Simulation summary

Within PBEsol, Hg3MgS4 (space group Amm2, orthorhombic) is found to have a volume per atom of 24.7 Å3/atom.
Within HSEsol, Ca2Co3Au (space group R-3m, rhombohedral) is found to have a volume per atom of 17.6 Å3/atom.
Within OFR2, NbWB2 (space group Amm2) is found to have a volume per atom of 10.8 Å3/atom.
In experiments on Ga2O3 (C2/m), the volume is 10.44 Å³/atom (273 K, diffraction). Within r2SCAN, α-gallia is found to have a volume per atom of 9.7 Å3/atom.
Within PET-OMat-S (machine-learned potential), RuRhNiAg (space group Cmm2, orthorhombic) is found to have a volume per atom of 14.3 Å3/atom.
Within LDA, Fe3Sn2Ge (space group P6/mmm) (spins parallel) is found to have a volume per atom of 15.8 Å3/atom.
NaBaCdBi (space group F-43m, cubic) was studied in AM05, where its volume per atom equals 32.9 Å3/atom.
ScCu4As2 (space group P42/mnm, tetragonal) was studied in PBEsol, where its volume per atom equals 14.3 Å3/atom.
Within HSE06, SnSi4O9 (space group C2, monoclinic) is found to have a volume per atom of 11.2 Å3/atom.
Within PBEsol, MnPt3Ni4 (space group P4/mmm) (-1% biaxial strain in the (001) plane) (remark: not the ground state) is found to have a volume per atom of 12.5 Å3/atom.
Within PBEsol, Cs2RbIrO6 (space group Fm-3m) is found to have a volume per atom of 18.9 Å3/atom.
Cd2Be4Se3Te3 (space group P3m1, trigonal) (+0.8% biaxial strain in the (0001) plane) was studied in GAM, where its volume per atom equals 25.5 Å3/atom.
CoPd3 (space group R-3m) (at 15 GPa) was studied in MEAM (force field), where its volume per atom equals 13.2 Å3/atom.
Within SevenNet-0 (machine-learned potential), Cu6GaSb (space group Pmm2, orthorhombic) (at 10 GPa) is found to have a volume per atom of 12.7 Å3/atom.
Within rev-vdW-DF2, Hf2NbS3Te3 (space group P3m1) is found to have a volume per atom of 24.5 Å3/atom.
wurtzite tin monocarbide was studied in PBEsol, where its volume per atom equals 15.9 Å3/atom.